Calculated properties

| Crystal | Symmetry | Case | Theory | Remark | Result | experimental value |
|---|---|---|---|---|---|---|
| amorphous In-Ga-Zn-O (In:Ga:Zn = 1:4:1) | - | O atom (neighbours Ga at 1.88 Å (which has 4 O), Ga at 1.88 Å (4 O), In at 2.16 Å (5 O); 2.19 Å from the defect) at an O vacancy (charge +1; the missing O was bonded to 1 In and 2 Ga; nearest metals Ga at 1.8 Å, Ga at 1.9 Å, In at 2.2 Å, Ga at 3.0 Å and Ga at 3.2 Å) | LAK on r²SCAN geometries | a learned potential made the glass; this form is never the stable one in HSE06 | Ns↑ − Ns↓ in the atom's PAW sphere 0.008 electrons; p contribution to the atom's net spin in its projector augmented-wave (PAW) sphere 0.098 electrons | - |
| rhombohedral MoS2 | - | point defect P_{i} | r²SCAN+rVV10 with HSE06 band edges | a lower state may be missing | zero-phonon line for electron capture in charge state 0 1.20 eV; reorganisation energy λ for electron capture by a centre of charge 0 0.15 eV; mean energy of the phonons coupled to electron capture by a center of charge 0 37 meV; lower bound on the Huang–Rhys factor S for electron capture in charge state 0 4.1; classical NMP barrier (e⁻ capture, initial charge state 0) 1.86 eV; luminescence band width at 300 K for capture of an electron by the defect with charge 0 0.22 eV | - |
| the gas-phase dissociation Hthd → (CH3)3CC(O)CHC(OH)C(CH2)(CH3)2 + H | - | parent molecule: 2,2,6,6-tetramethyl-3,5-heptanedione (enol) | PBE0-D3(BJ)//ωB97X-D3(BJ) | not checked against measurements | bond dissociation energy at 0 K 4.19 eV | - |
| wurtzite AlN with Ca on 8.33% of the cation sites and Si on 8.33% of the cation sites | - | (0001) film at 0% biaxial strain, one quasi-random Al40Ca4Si4N48 cell | r²SCAN+rVV10 | - | ECN(N) 3.7; mean bond distance of N to its bonded neighbours 1.883 Å | - |
| hexagonal Sn4Zr5 | P6_3/mcm, No. 193 | - | DFT-r2SCAN | - | lattice parameter a 8.824 Å; c lattice constant 5.963 Å | a = 8.765 Å (hexagonal Ti5Ga4-like filled Mn5Si3 type (Ti5Si4 type in paper), powder XRD) |
| the gas-phase silylation WOCl4 + Si2H6 → WO(SiH3)Cl3 + SiH3Cl | - | - | r²SCAN-D4//ωB97X-D3(BJ) | not checked against measurements | heat of reaction ΔH at 298 K -4.9 kJ/mol | - |
| zinc-blende GaAs | F-43m | As on Ga's site next to C on As's site, charge -1, C3v symmetry, local vibrational mode: the highest of 2, 2-fold degenerate | DFT-r2SCAN | the cell may be too small | kinetic energy distribution (KED) fraction for the C atom in the defect 0.93; mode KE fraction on one Ga at 2.06 Å from defect C (max. of 3 values) 0.02; mode KE fraction on one Ga at 2.06 Å from defect C (2nd highest of 3 values) 0.02; kinetic energy fraction of the mode localised on the 3rd largest contributor of the 3 Ga neighbours at 2.06 Å from the defect C 0.02 | - |
| gas-phase ionizing electron–TiH4 collision yielding H + TiH3⁺ + 2e with the ion in a rearranged structure | - | - | PBE0-D3(BJ)//ωB97X-D3(BJ) | not checked against measurements | thermodynamic energy threshold E_thr at 0 K 9.24 eV | - |
| hydroxylated monoclinic ZrO2 (-111) surface with a bridging OH density of 4.5 nm⁻² | - | reaction O-H* + MoCl5 → O-MoCl4* + HCl at a full inhibitor layer of aniline (bound by aniline + OH* → C6H6N* + H2O; 2.3 per nm²), less one molecule per cell,, lateral cell area 1.33 nm², under 10 Pa of gas | transition-state theory on r²SCAN+rVV10 | not checked against measurements; with estimated vibrations | kB T² d ln k_des/dT for the gaseous product at 400 °C 0.46 eV; log10 of the pre-exponential of the product desorption step in s⁻¹ at 400 °C 15.5; log10 of the desorption rate constant of the gaseous product in s⁻¹ at 400 °C 12.0 | - |
| gas-phase dissociative ionization e⁻ + SnCpCl3 → SnCpCl2⁺ + Cl + 2 e⁻ | - | - | r²SCAN-D4//ωB97X-D3(BJ) | not checked against measurements | thermodynamic energy threshold E_thr at 0 K 10.92 eV | - |
| AlN(10-10), with one NH2 on each top Al and one H on each top N | - | reaction N-H* + AlMe3 → N-AlMe2* + CH4 (first ligand exchange), 0.93 nm² cell | r²SCAN+rVV10 | other bonds change too | zero-point energy correction to the activation energy from the adsorbed state -0.11 eV; zero-point vibrational contribution to the energy of the activated complex, relative to the separated reactants -0.05 eV; zero-point vibrational energy (ZPVE) correction to the reaction energy between separated reactants and separated products -0.01 eV | - |
| the reaction CH2NH* → CHNH* + H* on Mo(111) | - | - | harmonic transition-state theory on optB88-vdW//rev-vdW-DF2 | the same calculation in rev-vdW-DF2 missed its lab check on barriers | log10 k_fwd (s⁻¹) at 200 °C 8.0; log10 k_fwd (s⁻¹) at 300 °C 8.9; log10 k_fwd (s⁻¹) at 400 °C 9.5; log10 kb (s⁻¹ per site, unit coverages) at 300 °C 7.3; log₁₀ of the surface reaction probability per collision from the gas phase at 300 °C 0.0 | - |
| hexagonal Pd2Si | P-62m, No. 189 | vacancy-mediated Pd self-diffusion jump, Pd(3f) → Pd(3g), d = 2.82 Å, Δr = (-0.34, 0, 0.5) in fractional coordinates | DFT-r2SCAN | not checked against measurements; the crystal distorts easily, so it may depend on the cell | migration energy Em 0.78 eV; backward hop barrier 0.77 eV | - |
| Pt(111) with 0.9×10¹⁴ F/cm² on its terrace | - | etch step *PtF + *F → PtF2(g) (the Pt is an adatom, and takes F from the terrace), 1.07 nm² surface cell | rev-vdW-DF2//r²SCAN+rVV10 | not checked against measurements; its electronic state is in doubt | reaction energy with the product kept adsorbed in its lowest-energy geometry found 0.01 eV | - |
| fluorinated (10-10)-oriented wurtzite ZnO, fluorine areal density 11.9×10¹⁴ cm⁻² | - | reaction Zn* + 2 F* + N2H4(g) → Zn vacancy + ZnF2(N2H4)(g) at a top Zn atom (originally bonded to 4 F and 1 O), 1.34 nm² surface cell | r²SCAN+rVV10 | not checked against measurements; the surface is metastable, as it has a lower form | overall ΔE per removed atom 1.65 eV | - |
| Si-doped tetragonal ZrO2 (P42/nmc) with 6.25% of the cation sites substituted | - | on a (001) polar-phase template at -3% epitaxial strain, in its own energetically favored orientation, one Zr30Si2O64 quasirandom configuration | DFT (LDA) | not checked against measurements; the tetragonal cell is distorted, and is tetragonal only on average | theoretical energy gap (counting any defect levels) 4.02 eV | - |
| short-circuited Pt(001)/BaTiO3(001)/Pt(001) capacitor with a tetragonal P4mm film | - | 17 cation planes thick, ending in TiO2, at -1% biaxial strain, fcc Pt strained to fit the film, abrupt single-domain model, planes counted from the interface that the polarization points away from | r²SCAN+rVV10 | not checked against measurements | mean Bader charge per cation in cation plane 7 2.29 e; mean Bader charge per cation in cation plane 8 1.56 e; mean Bader charge per cation in cation plane 9 2.29 e; mean Bader charge per cation in cation plane 10 1.56 e; mean Bader charge per cation in cation plane 11 2.29 e; mean Bader charge per cation in cation plane 12 1.56 e | - |
| N + Xe system (two neutral atoms in free space) | - | lowest state found, referenced to the free atoms | scalar-relativistic Hartree-Fock | not checked against measurements | interaction energy at a separation of 3 Å 0.239 eV; interaction energy at a separation of 3.25 Å 0.111 eV | - |
| Ti(0001) with 5.1×10¹⁴ Cl/cm² on its terrace | - | etch step *TiCl3 + *Cl → TiCl4(g) (the Ti is an adatom, and takes Cl from the terrace), 1.19 nm² surface cell | RPBE//r²SCAN+rVV10 | not checked against measurements; its electronic state is in doubt; r2SCAN+rVV10's magnetism here may be an artefact | activation energy Ea 0.37 eV; barrier for the reverse step, starting from the adsorbed products 0.18 eV; overall barrier including desorption (largest rise from any state to a later one) 2.99 eV | - |
| hydroxyl-covered α-Al2O3(0001) surface bearing 15.3 bridging OH groups nm⁻² | - | reaction O-H* + O-AlMe(OiPr)* → (O)2Al(OiPr)* + CH4 (later ligand exchange; following O-H* + AlMe2(OiPr) → O-AlMe(OiPr)* + CH4; the grafted Al is bonded to one O and one OH of the surface), 1.37 nm² surface cell | transition-state theory on RPBE//r²SCAN+rVV10 | r2SCAN+rVV10 missed its lab check on barriers | log10 of the rate constant in s⁻¹ at 100 °C 0.7; log10 of the rate constant in s⁻¹ at 200 °C 3.3; log10 of the rate constant in s⁻¹ at 300 °C 5.0; log10 of the rate constant in s⁻¹ at 400 °C 6.2 | - |
| CH2NC adsorbed on Ni(111) | - | - | rev-vdW-DF2 | this method missed its lab check | formation energy taking CH4(g), NH3(g) and H2(g) as reference states 3.12 eV | - |
| rhombohedral Sb2Te3 | R-3m | interstitial Si | r²SCAN+rVV10 | - | nearest-neighbour Si–Te distance, charge state +2 2.54 Å | - |
| monoclinic OsSi2 | C2/m, No. 12 | r²SCAN geometry, b < c < a setting | LAK + Boltzmann transport with a constant mean free path | not checked against measurements; its Fermi surface is small, so slight doping could change this greatly; it has a gap, or nearly one, in some functional, so may be no metal | orbital contribution to the transverse MR ratio (3-axis avg., B·λ = 100 T·nm) 2.2 %; orbital contribution to the transverse MR ratio (3-axis avg., B·λ = 1000 T·nm) 120 %; longitudinal Lorentz-force magnetoresistance Δρ/ρ0 (three-axis mean, B × mean free path = 100 T nm) 0.64 %; longitudinal Lorentz-force magnetoresistance Δρ/ρ0 (three-axis mean, B × mean free path = 1000 T nm) 11 % | - |
| amorphous Ga-Zn mixed oxide with a molar Ga-to-Zn ratio of 1:1 | - | hydroxyl's O at interstitial H (charge +1) | HSE06 ΔSCF on r²SCAN geometries | a learned potential made the glass; without the cell's charged background, about 0.2 eV higher per unit of positive charge; some sites include a lasting rearrangement of the glass | avg. ΔBE(O 1s) (7 sites, vs. mean O BE of the defect-free film) 1.55 eV; O 1s core-level binding energy shift relative to the O average in the defect-free film (minimum over 7 sites) 1.05 eV; O 1s core-level binding energy shift relative to the O average in the defect-free film (maximum over 7 sites) 2.05 eV | - |
| the reaction Ir(acac)3* → Ir(CH3C(O)CC(CH3)O)(acac)2* + H* on Ir(111) precovered with 7.4 Si per nm² | - | 1.61 nm² cell, acac: acetylacetonate | harmonic transition-state theory on rev-vdW-DF2 | this method missed its lab check on clean surfaces' barriers; may be too fast, as any rise to the separated fragments isn't counted | log10 k_fwd (s⁻¹) at 200 °C 5.9; log10 k_fwd (s⁻¹) at 300 °C 7.2; log10 k_fwd (s⁻¹) at 400 °C 8.2; log₁₀ of the surface reaction probability per collision from the gas phase at 300 °C 0.0 | - |
| Si-I | - | point defect Zn_{Si}, defects of charge -2, ignoring scattering from mobile carriers | PBEsol (partly with r²SCAN force constants) + T-matrix and Boltzmann transport | the same calculation in r2SCAN missed its lab check on dopants that give free carriers | defect density required to reduce the lattice thermal conductivity by 10% at 300 K 6.5e+18 per cm³; defect density required to reduce the lattice thermal conductivity by 50% at 300 K 1.6e+20 per cm³ | - |
| Si-terminated Mo3Si(110) with one Mo atom 0.6 Å below the surface replaced by Ta | - | - | BEEF-vdW on rescaled rev-vdW-DF2 geometries | the same calculation in rev-vdW-DF2 missed its lab check on pure metals | formation energy of substitutional Ta on the Mo site (referenced to the elemental solids) -0.43 eV; E_segr from a like site at 4.1 Å depth to this site (negative if exothermic) -0.28 eV | - |
| bare NiSi(010) surface, indexed in Pnma with b as the shortest axis | - | etch step NF3(g) → F (on 1 Si) + NF2 (on 1 Si) (NF3 breaking its N-F bond), 1.13 nm² surface cell | r²SCAN+rVV10 | the surface is metastable, as it has a lower form | F-N separation at the saddle point (bond broken in the reaction) 1.65 Å; lower limit of the imaginary vibrational frequency at the transition state 339 cm^-1 | - |
| Rh + Pt system (two neutral atoms in free space) | - | projectile: Rh, target: Pt at rest, energy: lab frame, scattering: classical, potential: repulsive part, state: lowest found | scalar-relativistic r²SCAN | not checked against measurements | Sn(E = 153 eV) 350 eV Å²; Sn(E = 458 eV) 704 eV Å²; Sn(E = 1527 eV) 1400 eV Å²; Sn(E = 4582 eV) 2390 eV Å² | - |
| gas-phase reaction GeCl2(OiPr)2 → GeCl2(OiPr) + OiPr | - | - | a collision-limit estimate on ωB97M-V//PBE0-D3(BJ) | not checked against measurements | upper-limit estimate of log10(k∞ / s⁻¹) at T = 200 °C -19.7; upper-limit estimate of log10(k∞ / s⁻¹) at T = 300 °C -12.7; upper-limit estimate of log10(k∞ / s⁻¹) at T = 400 °C -7.7 | - |
| the aqueous equilibrium [CeCl(H2O)7]²⁺ ⇌ [CeCl(OH)(H2O)6]⁺ + H⁺ | - | - | ωB97M-V/SMD//B3LYP-D4 with no outer waters and a literature proton hydration energy | this method missed its lab check; the method's mean absolute error on like measurements is 4.1 log units | ionisation constant pKa at 25 °C 7.2; standard molar Gibbs energy of reaction at 25 °C 41.2 kJ/mol | - |
| Ir_2 on the α-cristobalite SiO2(101) surface, surface Cl concentration 4.9 nm⁻² | - | no reaction with the surface | r²SCAN+rVV10 | this method missed its lab check; an atom lies within the surface; rests on an intact structure that is metastable against reacting with the surface | energy of the heaped or upright form less the flat-lying form 0.55 eV | - |